r2SCAN gives Pd2PtHf (P4/mmm) an electronic density of states near the Fermi level (within about 0.2 eV) of 0.153 states/eV per atom, a Fermi-surface average of vF of 3.944 10⁵ m/s, a Voigt–Reuss–Hill shear modulus of 100.4 GPa, an E_VRH of 261.1 GPa, a single-crystal elastic constant C11 of 320.6 GPa and a single-crystal elastic constant C12 of 181.1 GPa. SevenNet-l3i5 (machine-learned potential) predicts that Al2MgGeO6 (R3) has a softest optical mode frequency at q = 0 (negative if unstable) of 230.8 cm⁻¹. r2SCAN predicts that Ga2Ni3W (P4/mmm) has an electronic density of states near the Fermi level (within about 0.2 eV) of 0.607 states/eV per atom. HSE06 gives CdPb6STe6 (R3m) (under biaxial strain of -0.75% in the (0001) plane) a computed smallest direct gap of 1.052 eV, an energy difference ΔE with respect to the unstrained lattice of 0.761 meV/atom and a mean in-plane stress (negative in compression) of -0.512 GPa. HSE06 predicts that ZnTa4GeC2 (P-6m2) (remark: doubtful: it includes the strain energy of another functional's geometry) has an E_form of -0.53 eV per atom. PBE0 gives ScZn2NO2 (Cmc21) (fixed Zn2GaNO2 cell) a computed smallest direct gap of 4.672 eV. r2SCAN predicts that IrAlLi2O4 (P2/m) has an electron effective mass of 1.00 m₀. MS-PBEl gives CuYTeS (Cm) an average volume per atom of 24.2 Å³ per atom. rev-vdW-DF2 predicts that AgCuAsO4 (I-4) has a net magnetization of 0.14 μB per atom. PBEsol gives SnZn3Te4 (I-42m) (remark: without LO-TO splitting) a maximum zone-center phonon frequency (no LO-TO splitting) of 185 cm⁻¹. PET-OMAD-S (machine-learned potential) predicts that CuAg2PS4 (I-4) (remark: without LO-TO splitting) has a maximum zone-center phonon frequency (no LO-TO splitting) of 468 cm⁻¹. TASK predicts that Ca2RbCsSb2 (P4mm) (remark: doubtful) has a hole effective mass mh* harmonically averaged over directions of 3.261 m₀. r2SCAN predicts that Al2CdSeTe3 (P1) has an average volume per atom of 31.3 Å³ per atom. r2SCAN predicts that SnAu5 (R32) (uniaxial [0001] strain of +1.5%) has an average lateral strain of -0.534 %. r2SCAN gives Y3CoZn2 (P4/mmm) a bulk modulus K of 68 GPa. HSE06 gives Al3CuCoIr (P4mm) a net magnetization of 0.12 μB per atom. HSE06 gives MgZnCs2I2Br4 (I4/mmm) an electron effective mass of 0.29 m₀. MACE-MPA-0+D3(BJ) (machine-learned potential) predicts that Ba3Y4O9 (R-3) has a single-crystal elastic constant C44 of 37.16 GPa, a ν (Hill average) of 0.305, a longitudinal sound speed in the polycrystalline material of 5.572 km/s, a S-wave velocity of the polycrystalline material of 2.953 km/s and a Debye characteristic temperature from elastic data of 380.0 K. LDA gives SbRh3 (Pm-3m) (under biaxial strain of -1.2% in the (001) plane) an average volume per atom of 14.6 Å³ per atom. PBEsol gives Cs2POF5 (I4mm) a bulk modulus K of 19 GPa. MACE-MPA-0 (machine-learned potential) gives HfGa2MgO6 (R3) (uniaxial [11-20] strain of +2.4%) an energy difference ΔE with respect to the unstrained lattice of 3.902 meV/atom and a uniaxial normal stress (compression negative) of 4.835 GPa. LDA predicts that AlAuHf (F-43m) has an electron effective mass of 0.32 m₀. In the lab, unstrained MgSiP2 (I-42d) shows a volume of 20.65 Å³/atom (diffraction). MS-PBEl gives chalcopyrite MgSiP2 (I-42d) (uniaxial [100] strain of +2%) an average volume per atom of 21.2 Å³ per atom. PET-OMAD-S (machine-learned potential) predicts that AlHg2CuS4 (I-4) has a bulk modulus K of 71 GPa.